crystal	theory	volume [Å^3/atom]	observed
SiS2-type beryllium dichloride	PBE+D3(BJ)	22	volume = 22.58 Å³/atom (diffraction)